Calculated properties

crystal; space group; case; theory; remark; result; experiment
NbPdSi; P-62m; (10-10) slab, 14.8 Å thick film; DFT-LDA; doubtful: it includes the strain energy of another functional's geometry; γ_surf 2.43 J/m^2; -
Cd5Se3Te2; R3m; -; HSE; -; computed smallest direct gap 0.975 eV; CdSe0.6Te0.4 (hexagonal, P63mc): band gap 1.55 eV (film, optical absorption)
HfS2Sn; R-3m; neutral point defect V_{S}, supercell of 36 atoms; AM05; -; D(E) averaged from about 0.4 eV below to about 0.4 eV above EF 0.463 states/eV per atom; -
D019 Fe3Sn; P63/mmc; Mg substituting for Sn, 1 in 6; HSE; doubtful; cell spin magnetic moment 52.05 μ_B; -
Hf2NiPtSi2; R3m; (11-20) slab, 4.2 Å thick film; r²SCAN; -; EA 3.77 eV; -
Pt9SbSn2; P4/mmm; -; GGA-PBEsol; -; "unit-cell parameter a 4.019 Å; unit-cell edge length c 12.02 Å"; -
Hf3NZn3; Fd-3m; point defect La_{Hf}, substituted fraction x = 1/12; r²SCAN; -; "unit-cell parameter a 12.07 Å; average nearest-neighbor distance at the 2-coordinate dopant site 2.472 Å; change in cell volume per atom 3.343 %"; -
HfNiSi2Ta; C2/m; -; r²SCAN+rVV10; -; D(E) averaged from about 0.2 eV below to about 0.2 eV above EF 0.447 states/eV per atom; -
Ga4P3Sb; R3m; neutral point defect Ga_{P} (site 2 of 3), 32-atom simulation cell, with respect to the elemental phases; MS0; doubtful: it includes the strain energy of another functional's geometry; formation energy E_f 2.12 eV; -
Cu2In5Sr; C2/m; (001) slab, 4.0 Å thick film; GGA-PBEsol; -; γ_surf 0.84 J/m^2; -
Mo2S2SeTe; Cm; 2D form, 2-layer slab; MACE-MPA-0+D3(BJ) (machine-learned potential); -; cleavage energy Ecl 0.55 J/m^2; -
D019 InNi3; -; vanadium dopant on an In site, substituted fraction x = 1/6; r²SCAN; doubtful: the average over energy may be far from the value at the Fermi level itself, and can even change the other way; D(E) averaged from about 0.4 eV below to about 0.4 eV above EF 0.922 states/eV per atom; -